First-principles data

crystal & space group & system & observed & functional & remark & result \\
\hline
MgNbFe$_2$ & Fm$\bar{3}$m, #225 & - & - & hybrid DFT (HSE06) & - & formation energy from the elements 0.23 eV per atom \\
LuFeC$_2$ & P4/nmm, #129 & - & - & DFT (r2SCAN) & doubtful & average volume per atom 11.1 Å³/atom \\
AuCuBr$_6$ & P$\bar{3}$, #147 & - & - & PET-OMAD-S (machine-learned potential) & - & bulk modulus K 21 GPa \\
Pt$_3$Ti$_2$CuAl$_6$ & Cmmm, #65 & - & - & DFT-PBEsol & - & average volume per atom 14.5 Å³/atom \\
Sn$_2$PtS$_6$ & C2/m, #12 & -1.5% (001) biaxial strain & - & PET-OMat-S+D3(BJ) (machine-learned potential) & - & average volume per atom 20.3 Å³/atom \\
PbZrN$_2$ & I$\bar{4}$2d, #122 & - & - & DFT-PBEsol & - & average volume per atom 18.3 Å³/atom \\
Mn$_{23}$C$_6$ & Fm$\bar{3}$m, #225 & under 6 GPa pressure & - & DFT (r2SCAN) & doubtful & net spin moment 0.81 μB/atom \\
In$_2$PdAu$_3$Sn$_3$ & P3m1, #156 & - & - & DFT-PBEsol & - & average volume per atom 22.8 Å³/atom \\
Ti$_5$In$_3$ & Cmmm, #65 & - & - & DFT-PBEsol & - & mean density of states in a window of roughly ±0.2 eV centred on E$_F$ 1.215 states/eV per atom; isotropic shear modulus μ (Hill approximation) 46.93 GPa; Young's modulus E in the Hill approximation 123.3 GPa; Hill-averaged Poisson ratio 0.314; aggregate compressional wave velocity V$_P$ 5.076 km s⁻¹; transverse wave speed c$_T$ in a polycrystalline solid 2.643 km s⁻¹ \\
NaLuRhSb & P4222 & - & - & mBEEF & doubtful: it includes the strain energy of another functional's geometry & energy relative to the F$\bar{4}$3m ordering 203.5 meV per atom \\
anticotunnite Li$_2$O & - & -0.75% uniaxial deformation along [001] & unstrained Li2O (Fm-3m): volume = 8.18 Å³/atom (diffraction) & rigid-ion Morse (force field) & - & average volume per atom 7.7 Å³/atom \\
Mo$_2$IrCo$_5$ & Amm2, #38 & strained +0.75% in shear between [010] and [100] & - & DFT (r2SCAN) & - & net spin moment 0.47 μB/atom \\